Computed values

Task: estimate the Boltzmann equation in r2SCAN result for Y3GaO6 (Cmc21).
Answer: Wigner coherence term as a fraction of the total lattice thermal conductivity at 300 K (r2SCAN, Boltzmann transport) 7.74 %, highest-to-lowest directional ratio of lattice thermal conductivity κl at 300 K obtained by solving the BTE with r2SCAN force constants 1.66, minimum principal component of κph(300 K) from the BTE at the r²SCAN level 4.37 W m-1 K-1, average relative linewidth ⟨Γ/ω⟩ at 300 K from the r2SCAN phonon Boltzmann equation 1.81 % and directionally averaged lattice contribution to the thermal conductivity at 300 K (DFT, r2SCAN) 5.73 W m-1 K-1

Task: estimate the r2SCAN+U result for ScMoO₄ (Pbcn).
Answer: net magnetization 0.00 Bohr magnetons per atom

Task: estimate the r2SCAN+rVV10 result for AgI₄ (P1).
Answer: shear modulus G 4 GPa and Young's modulus (Y) 11 GPa

Task: estimate the r2SCAN+rVV10 result for Ba₃Si₂As₄ (C2/c).
Answer: theoretical Eg 0.99 eV

Q: What does r2SCANh give for Ca₂Ge₇O₁₆ (P4̄b2)?
A: The volume is 11.9 A^3/atom.
Experiment gives it a volume of 11.92 Å³/atom (295 K, diffraction).

Task: estimate the r2SCAN+U result for Bi₅Fe₂O₁₂ (C2/m).
Answer: formation enthalpy -1.33 eV/atom

Q: What does a calculation of effective masses (r2SCAN on HSE06+D3's structure, without spin-orbit coupling) give for AlSe (R3m)?
A: The VB1–VB2 splitting at the VBM is 1.50 eV.

Task: estimate the r2SCAN+rVV10 result for the (01-15) surface of Sb3Se4 (R-3m).
Answer: VBM depth below vacuum 4.97 eV

Task: estimate the r2SCAN meta-GGA result for HfPd (Cmcm).
Answer: volume 18.5 A^3/atom

Q: What does the Boltzmann equation for a metal (r2SCAN, scaled by Ziman's formula, with PBEsol's spin-orbit correction) give for Hf₅Ge₃ (P6₃/mcm)?
A: The phonon-limited resistivity at 77 K from the Ziman formula (r2SCAN, including any spin-orbit correction) is 7.34 uOhm cm.

Q: What does r2SCAN+rVV10 give for Bi4Te5S (R-3m)?
A: The lowest optical phonon frequency is 14 1/cm and the highest Γ-point phonon frequency including LO–TO splitting is 222 1/cm.

Task: estimate the phonons at Γ and the response to a field (r2SCAN) result for Ga₂MoO₆ (P4₂/mnm) (temperature: 900, bands: hse06, carriers: holes, doping: 19).
Answer: static dielectric constant used in AMSET 48.7 and effective PO phonon energy ħω_PO 64 meV

Task: estimate the the Bethe-Salpeter equation for an X-ray absorption spectrum (on r2SCAN's bands) result for Ba4CaCu2O6(CO3) (Amm2).
Answer: X-ray absorption cross section at the first maximum of the oxygen K edge from the Bethe–Salpeter equation 1.58 Mb

Q: What does r2SCAN+rVV10 give for the Sm-type Tb (011̄8) surface?
A: The E_surf is 1.20 J m-2.

Q: What does r2SCAN meta-GGA give for the WGeAs (001) surface (C2/m)?
A: The work function is 5.14 eV.

Task: estimate the derived from displacements and Berry phases for the dielectric response (r2SCAN+U) result for MgFeVMo3O14 (P21).
Answer: average polar-mode frequency ⟨ω⟩ 190 1/cm